Compound	Space group	Case	Theory	Remark	Result	measured
Ga3AlP4 (gallium aluminum phosphide)	Pmm2	uniaxially strained by -3% along [001]	PBE	-	hole mass (harmonic mean over directions) 0.244 m_e; energy relative to the unstrained cell 5.444 meV/atom; uniaxial stress, positive in tension -2.624 GPa	-
TiTa3O8 (titanium tantalum oxide)	P2/m	-	HSE06	-	net moment 0.06 μB/atom	-
Fe3Co2O5	R-3m	-0.5% uniaxial strain along [0001]	PET-OMat-S (machine-learned potential)	doubtful: it relaxed to a cell whose proportions differ from the given one's by over 8%	energy relative to the unstrained cell 0.096 meV/atom; uniaxial stress, positive in tension -0.669 GPa	-
NbWS2Se2	-	sheet, +1.5% in-plane biaxial strain	PET-OMat-S (machine-learned potential)	-	energy relative to the unstrained cell 5.422 meV/atom; mean in-plane stress, positive in tension 1.797 N/m	-
zinc oxide	P4/mmm	-	rVV10	-	volume 14.4 Å³/atom	ZnO (P63mc): volume 11.90 Å³/atom (298 K, diffraction)
ZrW3C4 (zirconium tungsten carbide)	R-3m	-	PBEsol	-	bulk modulus 348 GPa	-
SnGe4Te5	Cm	-	HSE06@PBE	-	calculated smallest direct gap 0.784 eV	-
TiMo3N2 (titanium molybdenum nitride)	Imm2	(001) plane strained biaxially by +1%	PBE	-	longest distance from Mo to its first shell of neighbours 2.160 Å; strain normal to the (001) plane -0.755 %	-
SnGe13 (tin germanide)	Cm	biaxially strained by -3% in the (010) plane, cell otherwise fixed	PBE0	doubtful: the step to a band edge, which was taken from another method's bands, may not hold here	calculated band gap 1.03 eV	-
Na-Mg-Au compound Na4MgAu	I422	-	MS2	doubtful: it includes the strain energy of another functional's geometry	energy of formation -0.07 eV/atom	-
Al3NO3	R-3m	-	PBEsol	-	volume 9.1 Å³/atom	-
anti-CdI2-type CTa2	-	-	PBEsol	-	density 15.19 g/cm³; mean distance to the nearest neighbour 2.180 Å; lattice constant a 3.097 Å; lattice constant c 4.923 Å; mean distance from the Ta site to its 3 nearest neighbours 2.180 Å	density 15.05 g/cm³ (Mo2C type, x-ray), a = 3.097, c = 4.94 Å
HfV3N4 (hafnium vanadium nitride)	Cmmm	-	PBEsol	-	density of states within about 0.2 eV of the Fermi level 0.702 states/eV per atom; spin polarisation near the Fermi level 30.21 %; largest spin moment on one atom 0.669 μB	-
K2TaSbO6	Fm-3m	-	PBEsol	-	energy of formation -2.18 eV/atom	-
Li-Sn compound Li9Sn4	P63/mmc	-	r²SCAN	-	density of states within about 0.4 eV of the Fermi level 0.218 states/eV per atom	-
KLaTi2O6 (potassium lanthanum titanium oxide)	P4/mmm	-	LDA	-	mean electron mass 0.58 m_e	-
CuAu-ordered Ga2AsP	P-4m2	(001) plane strained biaxially by -3%	PW91	-	mean electron mass 0.06 m_e	-
B2 CoAl	Pm-3m	-	LDA	without LO-TO splitting	top optical phonon 347 cm-1	-
GaAlN2	P3m1	-2.4% biaxial strain in the (0001) plane	PBE	-	hole mass (harmonic mean over directions) 0.697 m_e; energy relative to the unstrained cell 18.34 meV/atom; mean in-plane stress, positive in tension -11.23 GPa	-
Li2VF6 (lithium vanadium fluoride)	P-3m1	-	PBE+D3(BJ)	-	volume 15.0 Å³/atom	-
Ba3ZrSn2O9 (barium zirconium tin oxide)	P4/mmm	-	vdW-DF2	-	mean electron mass 0.24 m_e	-
Mo3NbS4Se4	P3m1	-	GFN1-xTB (tight binding)	doubtful: it relaxed to a cell whose proportions differ from the given one's by over 8%	volume 18.3 Å³/atom	-
Hf5C2N3	R-3m	-	PET-MAD-S 1.6 (machine-learned potential)	-	volume 12.0 Å³/atom	-
Mg3Al2O6	R3m	-0.8% biaxial strain in the (0001) plane	PET-MAD-S 1.6 (machine-learned potential)	-	energy relative to the unstrained cell 1.457 meV/atom; mean in-plane stress, positive in tension -2.827 GPa	-